Computed values

| formula | space group | theory | volume [Å³ per atom] | measured |
|---|---|---|---|---|
| FeSiB | Cmcm | DFT-r2SCAN | 10.0 | - |
| In2GeS | I-42d | r²SCAN+rVV10 | 27.4 | - |
| stannite Ag$_2$CdGeSe$_4$ | - | DFT-r2SCAN | 26.4 | - |
| SrZn2O3 | Cmc21 | DFT-r2SCAN | 14.2 | - |
| Ti6Ga2C | P4/mmm | DFT-r2SCAN | 15.2 | - |
| V$_9$O$_{22}$ | P-1, #2 | r²SCAN+U | 12.3 | - |
| Y2CuGe4 | Amm2 | DFT-r2SCAN | 19.7 | - |
| Magnéli phase V5O9 | P-1 | DFT-r2SCAN | 10.0 | volume 10.00 Å³/atom (diffraction) |
| LiCuIn$_2$Se$_4$ | I-4, #82 | DFT-r2SCAN | 25.3 | - |
| CuNb$_2$CS$_2$ | P3m1, #156 | DFT-r2SCAN | 14.7 | - |
| ThLa2H6 | I4/mmm, No. 139 | DFT-r2SCAN | 14.6 | - |
| Zr3NbSe8 | R-3m | r²SCAN+rVV10 | 25.3 | - |
| FeSi-type chromium monogermanide | - | DFT-PBEsol | 13.0 | - |
| Ca3Pd20Ge6 | Fm-3m | DFT-r2SCAN | 16.5 | - |
| BaAlH$_5$ | Pna2$_1$, #33 | DFT-r2SCAN | 11.7 | - |
| Zn$_2$SeS | P-4m2, #115 | HSE06+D3 | 20.7 | - |
| Cu$_3$VSe$_2$S$_2$ | Cmm2, #35 | DFT-r2SCAN | 20.6 | - |
| rock-salt NaCl | Fm-3m | r²SCAN+rVV10 | 21.6 | volume 21.99 Å³/atom (293 K, diffraction) |
| Co$_3$Ga$_2$B$_2$ | Cmmm, #65 | DFT-r2SCAN | 9.8 | - |
| RbGe$_3$As$_3$ | Pnma, #62 | DFT-r2SCAN | 27.7 | - |
| YPO4·2H2O | C2/c | HSE06+D3 | 9.4 | - |
| YZr$_5$N$_6$ | P-3m1, #164 | DFT-r2SCAN | 12.4 | - |
| Th3Al2C2 | I4/mmm | DFT-r2SCAN | 21.1 | - |
| ZnGaAlS$_4$ | I-4, #82 | DFT-r2SCAN | 20.9 | - |
| BaYMn4P4 | P4/mmm | DFT-r2SCAN | 18.4 | - |
| NiAuSn | Pnma, #62 | r²SCAN+rVV10 | 17.4 | - |
| scandium chromite | Pnma, #62 | r²SCAN+U+rVV10 | 9.9 | - |
| LaCoNiAs$_2$ | P4/nmm, #129 | DFT-r2SCAN | 16.8 | - |
| Na$_2$CoGaO$_4$ | Pc, #7 | DFT-HSE06 | 13.3 | - |
| Ti$_6$CN$_3$ | P2$_1$/m, #11 | DFT-r2SCAN | 11.1 | - |
| Lu2Co3Si5 | C2/c | DFT-r2SCAN | 14.1 | - |
| Zn$_3$BeTe$_4$ | P-43m, #215 | r²SCAN+rVV10 | 26.6 | - |